DFT (PBEsol) gives a neutral N-on-P antisite defect (N_P) in Al2NP [R3m] (calculated in a cell of 28 atoms) a mean radial shift ⟨Δr⟩ of the defect's first neighbours (negative if inward) of -0.305 Å and a greatest distance moved by any host atom of 0.350 Å.
PBE+D3(BJ) predicts that a sheet of HfSn3S4Se4 [Pm] (2 layers) (remark: doubtful) has a CBM depth below vacuum of 5.63 eV.
DFT (PBE) predicts that the (100) surface plane of MgW [Cmmm] (d_slab = 10.1 Å) has a surface energy per unit area of 1.83 J/m^2.
PBE+D4 gives substitutional N on the P site (N_P) (next to 4 Ga) in InGa2P2As [P3m1] (1 in every 8 substituted) an energy of substitution of 1.42 eV.
DFT (r2SCAN) predicts that a neutral Si-on-C antisite defect (Si_C) (4-fold site) in WSiC2 [R3m] (calculated in a cell of 28 atoms) has a mean radial shift ⟨Δr⟩ of the defect's first neighbours (negative if inward) of 0.344 Å and a greatest distance moved by any host atom of 0.685 Å.
DFT (PBE) predicts that the (11-20) surface plane of CuPt-type InAlP2 (d_slab = 8.1 Å) has an IP of 5.54 eV.
rVV10 gives orthorhombic Bi2Se3 a mean atomic volume of 29.6 Å^3/atom. Experimentally, it has a volume of 28.11 Å³/atom (diffraction).
SevenNet-0+D3(BJ) (machine-learned potential) gives a neutral Se-on-S antisite defect (Se_S) (site 2 of 4) in Ga2SeS [P3m1] (vs. pure elements, 48 atoms/cell) a formation energy of 0.25 eV.